Simulation summary

## C1 N2 Ti3 in C2/m, no. 12
PET-OMat-S (machine-learned potential) results
volume: 9.8 Å³/atom

## tetragonal silicon(IV) sulfide
DFT (PBEsol) results
volume: 21.7 Å³/atom
measured: volume = 21.34 Å³/atom (diffraction)

## InGaAsSb in R3m
PET-OMat-S (machine-learned potential) results
volume: 30.2 Å³/atom

## HfSn3Si2Ge2O16 in Pmm2
MACE-MPA-0 (machine-learned potential) results
volume: 10.7 Å³/atom

## Ga1 In5 S2 Se4 in Cm, no. 8
SevenNet-l3i5+D3(BJ) (machine-learned potential) results
volume: 27.8 Å³/atom

## WGe2 in I4/mmm
DFT (PBE) results
volume: 15.4 Å³/atom

## ordered Sn0.5Ge0.5O2 in P21/c, no. 14
rigid-ion Morse (force field) results
volume: 10.0 Å³/atom

## ordered Mg3Sb0.5As1.5 in Cm, no. 8
DFT (PBE) results
volume: 23.0 Å³/atom

## ordered Ta0.25Nb0.75S2 in Cmmm, no. 65
DFT (PBEsol) results
volume: 19.8 Å³/atom

## Pd1 Pt1 Te4 in C2/m, no. 12
SevenNet-l3i5 (machine-learned potential) results
volume: 25.7 Å³/atom

## ordered Bi2Zn0.5Cd0.5S4 in I-4, no. 82
DFT (PBE) results
volume: 26.8 Å³/atom

## ordered Ge0.375Sn0.5Si0.125 in Cm, no. 8
DFT (PBEsol) results
volume: 28.1 Å³/atom